DFT results

crystal & space group & system & method & remark & result & experiment \\
\hline
Ni3Pt5 & Cmmm, no. 65 & - & MACE-MPA-0 (machine-learned potential) & - & frequency of the lowest Γ-point optical mode (negative values denote imaginary frequencies) 63.17 1/cm & - \\
Sc2ZnGeO6 & P4/mmm, no. 123 & fixed ZnIn2GeO6 cell & WC & - & D(E) averaged from about 0.2 eV below to about 0.2 eV above E_F 0.125 states/eV per atom & - \\
Co3CrV4 & P4/mmm, no. 123 & -1% equibiaxial strain in (001) & SevenNet-l3i5 (machine-learned potential) & - & mean atomic volume 12 Å^3/atom & - \\
palmierite-type Ba3Nb2O8 & R-3m & - & HSE06 & - & calculated E_g (direct) 6.252 eV & - \\
aluminum vanadate (AlVO4) & I41/amd, no. 141 & fixed ScVO4 cell & HSE06 & - & calculated E_g (direct) 4.192 eV; 50th-percentile optical transition energy 7.958 eV & - \\
V2Si2O7 & Fd-3m, no. 227 & - & r²SCAN & - & direction-averaged hole mass m_h (harmonic mean) 2.868 m_e; max. atomic spin moment m_s 1.913 μ_B & - \\
Pd3Co2Fe2 & R3m, no. 160 & +0.8% equibiaxial strain in (0001) & MACE-MPA-0 (machine-learned potential) & - & mean atomic volume 14 Å^3/atom & - \\
GaSc4YN6 & P2/m, no. 10 & - & SevenNet-l3i5 (machine-learned potential) & - & mean atomic volume 12 Å^3/atom & - \\
PdNiCo2Fe & P-1, no. 2 & P-1 configuration, 80% heteroatomic pairs & r²SCAN & doubtful: it includes the strain energy of another functional's geometry & heat of formation 0.0 eV per atom & - \\
HfSc5N6 & C2/m, no. 12 & uniaxially strained by -0.5% along [100] & PBEsol & - & D(E) averaged from about 0.4 eV below to about 0.4 eV above E_F 0.121 states/eV per atom; energy relative to the unstrained structure 0.397 meV atom⁻¹; uniaxial normal stress (compression negative) -2.092 GPa & - \\
InCuAl2O4 & P-6m2 & -2.25% uniaxial strain along [11-20] & PBEsol & - & mean strain normal to the load axis 0.403 % & - \\
barium orthosilicate (Ba2SiO4) & P21/m, no. 11 & - & r2SCAN-L & - & conduction-band effective mass 0.48 m_e & - \\
RuNb7 & I4/mmm, no. 139 & - & PBEsol & - & C33 317.9 GPa; C44 54.62 GPa; Hill-averaged Poisson ratio 0.347; longitudinal sound velocity v_l (polycrystalline) 5.644 km s⁻¹; transverse sound velocity v_t of the polycrystalline aggregate 2.730 km s⁻¹; Debye temperature (elastic) 356.0 K & - \\
Hf4Zr2InBi2 & Amm2 & - & HSE06 & - & mean atomic volume 23 Å^3/atom & - \\
In2RuZr6 & P-62m, no. 189 & - & HSEsol & - & C33 175.6 GPa; C44 53.59 GPa; Hill-averaged Poisson ratio 0.323; longitudinal sound velocity v_l (polycrystalline) 4.756 km s⁻¹; transverse sound velocity v_t of the polycrystalline aggregate 2.432 km s⁻¹; Debye temperature (elastic) 292.6 K & - \\
Co2NiCu5 & C2/m & - & PBEsol & - & D(E) averaged from about 0.2 eV below to about 0.2 eV above E_F 0.879 states/eV per atom; near-E_F spin polarization -61.40 %; max. atomic spin moment m_s 1.574 μ_B & - \\
MnCdTe2 & Cm, no. 8 & -1% equibiaxial strain in (001) & PBEsol & - & max. atomic spin moment m_s 4.100 μ_B; energy relative to the unstrained structure 1.312 meV atom⁻¹; average in-plane normal stress (+ tensile, − compressive) -0.658 GPa & - \\
SrGeTe2 & P4/mmm, no. 123 & fixed CaGeTe2 cell & TASK & - & conduction-band effective mass 0.08 m_e & - \\
Zn3Au4Ti & I41/amd, no. 141 & - & PBEsol & - & mean atomic volume 16 Å^3/atom & - \\
AlNaTe2 & P-3m1, no. 164 & - & r²SCAN & - & mean atomic volume 27 Å^3/atom & - \\
CaOF & C2/m, no. 12 & +2.4% equibiaxial strain in (001) & PBEsol & - & conduction-band effective mass 1.26 m_e & - \\
ReFeAl & I4mm & on the lattice of MnFeAl & PBEsol & - & average nearest-neighbor distance ⟨d_NN⟩ 2.377 Å; avg. NN distance at the Re site (12 neighbors) 2.559 Å & - \\
C12H28NiP2Se4 & P21/c, no. 14 & - & r²SCAN & doubtful & conduction-band effective mass 2.49 m_e & - \\
MnNaRbH6 & F-43m, no. 216 & - & PBEsol+DMFT & - & largest long-lived d-shell local moment in the paramagnetic state 3.256 μ_B; maximum equal-time d-shell moment 3.413 μ_B & - \\
bismuth titanate (Bi4Ti3O12) & I4/mmm, no. 139 & 7.5 GPa & PBEsol & - & mean atomic volume 12 Å^3/atom & Bi4Ti3O12 (Fmmm) at ambient pressure: volume 12.97 Å³/atom (diffraction) \\
tetragonal CuSrO2 & - & 4 GPa & PBEsol & - & mean atomic volume 13 Å^3/atom & - \\
Co6N & P-31m, no. 162 & FM & LDA & doubtful: it includes the strain energy of another functional's geometry & heat of formation 0.0 eV per atom & - \\
NOCl & Pnma & at 1 GPa & rVV10 & - & mean atomic volume 17 Å^3/atom & - \\
NdAlSi2 & P-3m1 & +1.6% biaxial strain in the (0001) plane & HSE06 & - & net magnetization 0.8 μB/atom & - \\
AuMgCaSi2 & I-4m2, no. 119 & fixed SrMgAuSi2 cell & r2SCAN-L & - & calculated bandgap 0.0 eV & - \\
SnPd4Sb & P4mm, no. 99 & - & LDA & - & mean atomic volume 17 Å^3/atom & - \\
ordered Ga0.25Al0.75P0.5Sb0.5 & Amm2, no. 38 & uniaxially strained by -2% along [001] & r2SCAN+D3(BJ) & - & mean atomic volume 24 Å^3/atom & - \\